DFT results

Crystal, Symmetry, System, Functional, Remark, V/N [Å³/atom], measured
LuMg2O6Sb, #146, -, LAK, doubtful: the cell isn't fully relaxed, 12, -
TiN, P63/mmc, at 1.5 GPa, MS0, -, 10, TiN (Fm-3m) at ambient pressure: volume = 9.49 Å³/atom (diffraction)
AlAsPSb, #8, -, r²SCAN, -, 25, -
PbNi2F6, P-31m, -, GGA-PBEsol, -, 14, -
ordered SnS0.6Se0.4, #71, -, GGA-PBEsol, -, 25, -
AuGaGeSe4, I-4, -, MACE-MPA-0 (machine-learned potential), -, 26, -
BaNiO3-type barium titanium selenide, -, +1% strain applied along the [0001] axis, PET-OMAD-S (machine-learned potential), -, 25, -
AgAu3O4, #2, "P-1 site ordering, fraction of unlike pairs = 57%", SevenNet-0 (machine-learned potential), -, 16, -
CdNi4Y, #216, (001)-plane biaxial strain: +1%, GGA-PBEsol, -, 14, -
CS14, R-3m, at 1.5 GPa, PBEsol+D3, -, 22, CS14 (R-3m) at ambient pressure: volume = 25.30 Å³/atom (diffraction)
ordered ScTe0.5S0.5, #166, -, HSE06, -, 21, -
AsIn2PS6, #47, -, PET-OMAD-S (machine-learned potential), -, 23, -
In4V, #229, -, GGA-PBEsol, -, 24, -
Ta7V, #47, (100)-plane biaxial strain: +0.8%, r²SCAN, -, 18, -
Br3F, #36, -, rev-vdW-DF2, -, 27, -
ErO8Rb3V2, #164, (11-20)-plane biaxial strain: +2.4%, CHGNet 0.3.0 (machine-learned potential), not the ground state, 19, -
MoPt2SSe4Te, #8, -, GGA-PBEsol, -, 20, -
As2LaNi, #129, (001)-plane biaxial strain: +2%, HSE06, -, 21, -
bcc metallic silver, -, +3.6% strain applied along the [001] axis, SCC-DFTB (tight binding), -, 19, "unstrained Ag (Fm-3m): volume = 17.05 Å³/atom (293 K, diffraction)"
Mn3NbCd8, P3m1, at 10 GPa, MACE-MPA-0 (machine-learned potential), -, 18, -
F6HfInNa, #149, (10-10)-plane biaxial strain: +3%, PET-MAD-S 1.6 (machine-learned potential), -, 19, -
Pb3S2Sn3Te4, #6, +1% strain applied along the [100] axis, GGA-PBEsol, -, 30, -
Cd4S2SeTe, #156, -, GGA-PBEsol, -, 28, -
CHf2Mg, #160, -, HSE06, -, 18, -
GeMg2Se4, #227, (001)-plane biaxial strain: +1.5%, LC-ωPBE, doubtful: the cell may not be fully relaxed, 22, -
WCo5, Cmmm, -, MACE-MPA-0 (machine-learned potential), -, 11, -
Co6SiSb, P4/mmm, -2.25% uniaxial strain along [001], GGA-PBEsol, -, 11, -
CO2, P42/mnm, at 2 GPa, r²SCAN+rVV10, -, 12, "CO2 (Pa-3) at ambient pressure: volume = 14.82 Å³/atom (150 K, diffraction)"
PSeSiTeY4, #10, -, GGA-PBEsol, -, 24, -
Na3Te4V, #160, under an applied pressure of 4.5 GPa, r²SCAN, -, 26, -
Nb7Ni, #166, +1% strain applied along the [11-20] axis, r²SCAN, -, 17, -
CuMoO4 (cupric molybdate), #63, +2.4% strain applied along the [100] axis, HSE06, -, 13, unstrained CuMoO4 (P-1): volume = 12.68 Å³/atom (diffraction)